Computed values

rhombohedral CoZrF6 in R-3 by GW (G0W0@r²SCAN) => computed Eg 6.19 eV
Ra2LaBiO6 in R-3 by HSE06 => computed Eg 3.61 eV
SnNb2O6 in R3m by GW (G0W0@r²SCAN) => computed Eg 3.70 eV; vs experiment: SnNb2O6 (C2/c): band gap 2.4 eV
Ag3OsBr2F6 in C2/m by HSE06 => computed Eg 1.97 eV
CsNdSnS4 in P21/m by HSE06 (remark: 4f levels left out) => computed Eg 3.04 eV
Ca2Te2O7 in Cm, no. 8 by HSE06 => computed Eg 4.37 eV
HgSn2Bi2 in I4/mmm, no. 139 by HSE06 => computed Eg 0.00 eV
Ba6RhTe2I3 in C2/m, no. 12 by HSE06 => computed Eg 0.00 eV
SrCd2ZnF8 in P-1, no. 2 by HSE06 => computed Eg 5.81 eV
BaSr2O3 in P-3m1, no. 164 by HSE06 => computed Eg 4.15 eV
Cs3Pr3NpS8 in R-3m, no. 166 by r²SCAN+rVV10 (remark: 4f levels left out) => computed Eg 1.46 eV
Tl5V3Cl12 in P-62m, no. 189 by HSE06 => computed Eg 0.00 eV
TlCd2InCl8 in C2/m, no. 12 by HSE06 => computed Eg 3.59 eV
VPtGe in P2_1/m, no. 11 by HSE06 => computed Eg 0.00 eV
Y4SnTe3 in I4/mmm by HSE06 => computed Eg 0.00 eV
CsTlSe in P4/nmm, no. 129 by HSE06 => computed Eg 1.51 eV